Simulation summary

r²SCAN shifted to the HSE06 gap predicts that CaB2C2 (I4/mcm, #140) has a calculated absorption onset relative to the band gap of 0.96 eV, an E_onset (direct absorption, α = 10/μm) of 1.99 eV, a linear absorption coefficient (direct transitions, 589 nm) of 55 per μm and a theoretical maximum power conversion efficiency of a 0.5 μm thick solar cell from direct absorption of 10.5 %.

DFT-r2SCAN gives Sc4RuPt2 (R-3m, #166) (remark: metallic, and in good metals electrons carry most of the heat) a Pugh's ratio B/G of 2.34, a longitudinal wave speed c_L of 4.80 km s⁻¹, a sound velocity v_T (shear mode) of 2.51 km s⁻¹, an average sound velocity of 2.80 km s⁻¹, a T_D of 312 K and a glass limit of κ_lat of 0.76 W/mK.

r²SCAN+rVV10 predicts that Tl3YPu2Se6 (C2/m) has an energy separation to the next valence band of the same spin of 0.00 eV.

DFT-r2SCAN gives Pb(PF6)Br (P1, #1) an EFG V_zz (Pb) of 22.2 ×10²¹ V/m², an EFG asymmetry parameter η at the Pb site of 0.96, an EFG V_zz (P) of 2.96 ×10²¹ V/m², an EFG asymmetry parameter η at the P site of 0.50, an EFG V_zz (Br) of -23.1 ×10²¹ V/m² and an EFG asymmetry parameter η at the Br site of 0.29.

DFT-r2SCAN predicts that Sc4Mg5Ag (P4/mmm, #123) has an E_form of -0.1 eV atom⁻¹.

DFT-r2SCAN gives EuCu4P3 (P4/mmm, #123) a plasma energy of 3.72 eV, an RMS Fermi velocity of 5.13 ×10⁵ m/s, a ρ_0λ product of 19.3 ×10⁻¹⁶ Ω m², a minimum plasma frequency of 3.56 eV, a highest plasma frequency ω_p in any direction of 3.79 eV and a ρλ product along the best axis of 18.7 ×10⁻¹⁶ Ω m².

In the lab, KOH (P21/c) shows a volume of 14.04 Å³/atom (diffraction). DFT-r2SCAN gives KOH (Cmc21) a cell volume per atom of 14 Å3/atom.

DFT-r2SCAN predicts that Y2AgS (Cmcm) has an unscreened Drude plasma frequency ħω_p of 3.43 eV, a minimum unscreened ħω_p over polarizations of 1.97 eV, a lowest plasmon energy of 12.08 eV, a −Re(ε)/Im(ε) at a wavelength of 633 nm of 0.93, an opaque-surface solar absorptance α_sol of 42 % and a luminous transmittance of a 10 nm thick film of 52 %.